r2SCAN+rVV10 run on Nb3Tc2 in I4/mmm, #139 finished: bulk modulus K = 241 GPa
r2SCAN run on MnZnGe in F-43m finished: largest atomic magnetic moment = 3.57 μ_B, net magnetization = 0.81 T, absolute DOS spin polarization at E_F = 29 %, min(E_non-FM) − E_FM = 159 meV per magnetic atom
r2SCAN run on Fe4Co5 in I4/mmm, #139 finished: magnetic moment = 2.30 Bohr magnetons per atom
r2SCAN run on TiP (titanium(III) phosphide) in I4_1md, #109 (remark: the magnetic order is undecided) finished: largest atomic magnetic moment = 0.49 μ_B, net magnetization = 0.28 T, absolute DOS spin polarization at E_F = 9 %, min(E_non-FM) − E_FM = 1.6 meV per magnetic atom
HSE06 run on ilmenite-type lithium metaarsenate finished: calculated E_g = 5.85 eV
HSE06+D3 run on C18H10O3NSF5 in P21 finished: average volume per atom = 10.6 Å3/atom
optB86b-vdW run on Sn3Se4 in R-3m, #166 finished: average volume per atom = 26.7 Å3/atom
r2SCAN run on chalcopyrite zinc germanium diarsenide, (101) surface plane finished: γ_surf = 0.75 J/m2
HSE06 run on Sb2TeBr in R-3m, #166 finished: calculated E_g = 0.30 eV
r2SCAN run on Ni6GaSn in P4/mmm, #123 finished: modulus of elasticity in shear = 89 GPa, elastic modulus = 231 GPa
r2SCAN run on Ti2VPd in P4/mmm, #123 finished: largest atomic magnetic moment = 1.28 μ_B, net magnetization = 0.00 T, absolute DOS spin polarization at E_F = 0.00 %, min(E_non-FM) − E_FM = -17 meV per magnetic atom
PBEsol run on Ti4Cr2Ge5 in Ibam, #72, (010) surface plane, treated as non-magnetic finished: γ_surf = 1.75 J/m2
r2SCAN run on Ti4NiBi2 in I4/mcm, #140 finished: average volume per atom = 19.4 Å3/atom
r2SCAN+rVV10 run on B1 yttrium monoarsenide finished: formation energy per atom = -1.83 eV per atom; vs experiment: formation enthalpy = -324 kJ/mol, or -1.68 eV/atom (298 K, thermochemical tables)
r2SCAN+rVV10 run on Th2OsSn in P2_1/m, #11 finished: bulk modulus K = 87 GPa
HSE06 run on Ni(NH3)2C2O4 in C2/m finished: calculated lowest direct bandgap = 4.29 eV